- orthorhombic cesium chromium vanadium oxide Cs₂CrV₂O₈ (space group Pba2): PBE+U average volume per atom 20 Å³ per atom
- Nb5Si3 (space group I4/mcm), +1.5% uniaxial strain along [100]: PET-OMAD-S (machine-learned potential) average volume per atom 16 Å³ per atom [expt.: unstrained Nb5Si3 (I4/mcm): volume 16.03 Å³/atom (diffraction)]
- Sr2MgCd3Sb2Bi2 (space group Cm): r2SCAN average volume per atom 32 Å³ per atom
- LaMnRuP2 (space group C2): r2SCAN average volume per atom 17 Å³ per atom